La3Pt3Bi4 (I-43d): calculated and measured properties

Debye temperature. Calculations give 169 K with r²SCAN+rVV10. Measurements give 175 K (cubic I-43d, calorimetric, specific heat).